PtNiAl$_3$ [No. 156], at 4 GPa by DFT (r2SCAN) -> atomic volume 14.4 Å³ per atom
diplatinum silicide [No. 139] by PET-OMat-S (machine-learned potential) -> atomic volume 15.7 Å³ per atom; vs experiment: volume = 15.49 Å³/atom (diffraction)
rock-salt gallium mononitride by PET-MAD-S 1.6 (machine-learned potential) -> atomic volume 9.4 Å³ per atom; vs experiment: GaN (P63mc): volume = 11.52 Å³/atom (diffraction)
TiMoGe$_2$ [No. 187], +1.6% biaxial strain in the (0001) plane by DFT-PBE -> atomic volume 16.4 Å³ per atom
Ca3In [Fm-3m] by DFT (LDA) -> atomic volume 29.4 Å³ per atom
GeSiCSn [Cm] by DFT (LDA) -> atomic volume 18.1 Å³ per atom
Sn3Si3C4Ge2 [P3m1], -3% uniaxial strain along [1-100] by rev-vdW-DF2 -> atomic volume 16.5 Å³ per atom
Li$_2$NaPb [No. 225] by DFT-PBEsol -> atomic volume 21.0 Å³ per atom
monoclinic HfO2 [P21/c], +2% biaxial strain in the (001) plane by PW91 -> atomic volume 12.0 Å³ per atom; vs experiment: unstrained HfO2 (P21/c): volume = 11.53 Å³/atom (diffraction)
WSeTe [No. 187] by PBE+D3(BJ) -> atomic volume 21.9 Å³ per atom
MgGeO2 [P3m1] by CHGNet 0.3.0 (machine-learned potential) -> atomic volume 14.9 Å³ per atom
B2 cobalt monoaluminide [No. 221] by DFT (r2SCAN) -> atomic volume 11.2 Å³ per atom
TaNb$_3$As$_2$P$_2$ [No. 25] by DFT (r2SCAN) -> atomic volume 16.7 Å³ per atom
MgPb [Pmma], +3% biaxial strain in the (001) plane by EAM (force field) (remark: doubtful: it relaxed to a cell whose proportions differ from the given one's by over 8%) -> atomic volume 26.4 Å³ per atom
TiNb$_2$MoC$_2$ [No. 8] by MACE-MPA-0 (machine-learned potential) -> atomic volume 13.3 Å³ per atom
lutetium hexaboride [No. 221] by DFT (r2SCAN) -> atomic volume 9.6 Å³ per atom
Sr$_2$TiSnO$_6$ [No. 83], -1.5% biaxial strain in the (110) plane by rigid-ion Morse (force field) (remark: doubtful) -> atomic volume 12.5 Å³ per atom
In$_5$Al$_2$N$_7$ [No. 5] by DFT-PBEsol -> atomic volume 13.9 Å³ per atom
WMoSeTe$_3$ [No. 156], at 1 GPa by DFT (LDA) -> atomic volume 22.4 Å³ per atom
La$_2$ScAlO$_6$ [No. 225] by DFT (r2SCAN) -> atomic volume 12.0 Å³ per atom
fluorite-type strontium difluoride by PBE+D3(BJ)+SOC -> atomic volume 16.2 Å³ per atom; vs experiment: volume = 16.26 Å³/atom (diffraction)
InAl$_3$O$_6$ [No. 146], +1.5% biaxial strain in the (10-10) plane by DFT-PBEsol -> atomic volume 9.7 Å³ per atom
Pb$_2$HfTiO$_6$ [No. 87], -0.8% biaxial strain in the (001) plane by DFT-PBE -> atomic volume 13.2 Å³ per atom
InSnTe$_2$ [No. 123], +1% biaxial strain in the (001) plane by DFT (LDA) -> atomic volume 29.6 Å³ per atom